germanium disulphide (R$\bar{3}$m), spin-unpolarized; HSE06+D3; computed smallest direct gap: 1.57 eV; density: 3.99 g cm⁻³; vs experimental value: GeS2 (orthorhombic, Fdd2): density = 3.01 g/cm³ (298 K)
AlGd$_3$O$_6$ (Cmc2$_1$); HSE06; computed smallest direct gap: 5.93 eV
enargite-type copper(I) tetrathiophosphate; HSE06; computed smallest direct gap: 2.36 eV
Sb$_2$Te$_2$S (R$\bar{3}$m); HSE06; computed smallest direct gap: 0.45 eV
NiGeO$_3$ (R$\bar{3}$); HSE06; computed smallest direct gap: 4.95 eV; density: 6.21 g cm⁻³; energy relative to competing phases: 25 meV/atom
Zr2TiO6 (Pbcn); HSE06; computed smallest direct gap: 5.22 eV
BeK$_2$GeTe$_4$ (I$\bar{4}$2m); HSE06; computed smallest direct gap: 1.38 eV; computed fundamental gap including spin–orbit effects: 0.95 eV
MoBi$_2$O$_6$ (Cmce); HSE06; computed smallest direct gap: 1.07 eV; computed fundamental gap including spin–orbit effects: 0.95 eV; vs experimental value: MoBi2O6 (orthorhombic, Pca21): band gap = 2.74 eV (powder, UV-vis diffuse reflectance)
Al$_3$GaO$_6$ (R$\bar{3}$); HSE06; computed smallest direct gap: 7.00 eV; vs experimental value: Al3GaO6 (alloy, R-3c): band gap = 7.88 eV (film, XPS energy-loss onset)
In$_2$Ca$_3$O$_6$ (I4/mmm); HSE06; computed smallest direct gap: 3.48 eV; computed fundamental gap including spin–orbit effects: 2.37 eV; density: 4.65 g cm⁻³; energy relative to competing phases: 225 meV/atom
CaMg8Cd3S12 (P1); r2SCANh; computed smallest direct gap: 3.81 eV; computed fundamental gap including spin–orbit effects: 3.80 eV; density: 2.77 g cm⁻³; energy relative to competing phases: 56 meV/atom
PrBa$_2$SbO$_6$ (R$\bar{3}$); HSE06 (remark: 4f levels left out); computed smallest direct gap: 5.79 eV; computed fundamental gap including spin–orbit effects: 5.70 eV
Sc$_3$BiS$_6$ (C2/c); HSE06; computed smallest direct gap: 2.71 eV
GaZn$_2$CuTe$_4$ (I$\bar{4}$2m); HSE06; computed smallest direct gap: 1.68 eV; computed fundamental gap including spin–orbit effects: 1.42 eV; density: 5.67 g cm⁻³; energy relative to competing phases: 3 meV/atom
CuTaO3 (C2/m); HSE06; computed smallest direct gap: 2.92 eV; vs experimental value: CuTaO3 (R-3c): band gap = 2.23 eV (powder, diffuse reflectance)
Ga$_2$Ca$_5$As$_6$ (Pbam); HSE06; computed smallest direct gap: 0.70 eV; computed fundamental gap including spin–orbit effects: 0.69 eV; density: 4.20 g cm⁻³; energy relative to competing phases: -13 meV/atom; vs experimental value: density = 4.11 g/cm³ (orthorhombic, directly measured)